InGa3Se4 (P3m1); GW (G0W0 from PBE); calculated band gap: 1.48 eV
MnWO4 (manganese(II) tungstate) (#65), non-spin-polarized; GGA-PBEsol; calculated band gap: 0.00 eV
Mg3Zn3Al4N8 (#5), +1.5% strain applied along the [010] axis; GLLB-SC; calculated band gap: 3.31 eV
NaYbS2 (R-3m); LAK (remark: 4f levels left out); calculated band gap: 3.07 eV [measured: band gap 2.7 eV (optical absorption)]
PbCaZr2O6 (#123); r²SCANh; calculated band gap: 3.99 eV
PtGe2Se3 (#71); HSE06; calculated band gap: 0.00 eV
ordered Ga0.5In0.5N (#26), 67% unlike-species pairs, Pm ordering; HSE06@PBE; calculated band gap: 1.69 eV [measured: Ga0.5In0.5N (alloy, wurtzite, P63mc): band gap 1.75 eV (film, 295 K, optical absorption)]
hexagonal antiperovskite SbBa3N (P63/mmc); LDA (VWN); calculated band gap: 0.75 eV
Ta5NbV2C8 (#10), +1.5% strain applied along the [100] axis; LDA; calculated band gap: 0.00 eV
TaWMo (#42), -1.5% strain applied along the [100] axis; GGA-PBE; calculated band gap: 0.00 eV
ordered HgS0.5Se0.5 (#156), in the Cd2SSe lattice; LDA; calculated band gap: 0.00 eV
AlB4N4As (#8); GFN1-xTB (tight binding); calculated band gap: 0.00 eV
CdSnPAs (R3m); GGA-PBE; calculated band gap: 0.00 eV
wurtzite AlP (P63mc); r²SCAN; calculated band gap: 2.30 eV [measured: AlP (zincblende, F-43m): band gap 2.41 eV (298 K, indirect)]
cubic vanadium monocarbide, (001)-plane biaxial strain: -0.8%; r²SCAN; calculated band gap: 0.00 eV [measured: unstrained VC (NaCl type, Fm-3m): band gap 0 eV (a metal, no gap)]
CdPb3O4, two-dimensional structure; HSE06@PBE; calculated band gap: 3.21 eV
NbMoSe3Te (#156), (0001)-plane biaxial strain: +2%; LDA; calculated band gap: 0.00 eV
Ti4NbN5 (#12), (100)-plane biaxial strain: +2.25%; GGA-PBE; calculated band gap: 0.00 eV
Pb3ZrTi2O9 (#25); WC; calculated band gap: 2.04 eV
YScAl2O6 (#121); r²SCAN; calculated band gap: 3.48 eV
rock-salt NaCl (Fm-3m); r²SCAN; calculated band gap: 6.03 eV [measured: band gap 8.6 eV (NaCl structure)]
Cd2SiO4 (cadmium orthosilicate) (#122); HSE06@PBE; calculated band gap: 3.06 eV
WNbS4, two-dimensional structure; revPBE; calculated band gap: 0.00 eV
W6Mo (Fmmm), -2% biaxial strain in the (010) plane; r²SCAN; calculated band gap: 0.00 eV